{"formula": "LaS2", "sg": "Pnma", "xc": "r²SCAN", "ρ_calc [g/cc]": 4.82, "energy above the convex hull of competing phases [meV per atom]": -10, "cohesive energy Ec [eV per atom]": 5.43, "lab value": "LaS2 (cubic): density 4.9 g/cm³ (theoretical density); LaS2 (phase not stated): cohesive energy 377.81 kcal/mol, or 5.4611 eV per atom"}
{"formula": "NaTaN2", "sg": "Fd-3m", "xc": "MPB, on r²SCAN+rVV10 with the gap of HSE06", "short-wavelength limit of anomalous group-velocity dispersion in a waveguide [nm]": 1533}
{"formula": "TiRb2TeS2", "sg": "Cmcm", "xc": "r²SCAN+rVV10", "cell volume per atom [Å³ per atom]": 30}
{"formula": "CoMn", "sg": "Pm-3m", "xc": "r²SCAN+rVV10", "ρ_calc [g/cc]": 8.33, "energy above the convex hull of competing phases [meV per atom]": 63, "cohesive energy Ec [eV per atom]": 4.36, "electronic density of states at the Fermi level N(EF) [per eV per atom]": 0.73}
{"formula": "defect chalcopyrite Ga2CdS4", "xc": "r²SCAN, of the electrons alone, at long wavelengths", "optical birefringence": 0.006, "refractive index (RI)": 2.315, "lab value": "refractive index 2.3 (in the basal plane)"}
{"formula": "Ca2GeO4", "sg": "P-3m1", "xc": "r²SCAN", "shear modulus [GPa]": 45, "Young's modulus E [GPa]": 116}
{"formula": "HfSiAs", "sg": "P4/nmm", "xc": "r²SCAN", "E_form [eV per atom]": -0.8}
{"formula": "ZrOTe", "sg": "P4/nmm", "xc": "r²SCAN+rVV10, quasi-harmonic to first order", "mean linear thermal expansion coefficient at 300 K from r2SCAN [ppm/K]": 11.0, "average linear thermal expansion coefficient from 300 to 1000 K calculated with r2SCAN [ppm/K]": 11.6, "r2SCAN-calculated mean Grüneisen constant at 300 K": 0.68, "isochoric temperature derivative of pressure at 300 K from r2SCAN [MPa/K]": 1.23, "αa (300 K, r2SCAN) [ppm/K]": 9.0, "coefficient of thermal expansion αb in the b direction at 300 K calculated with r2SCAN [ppm/K]": 9.0}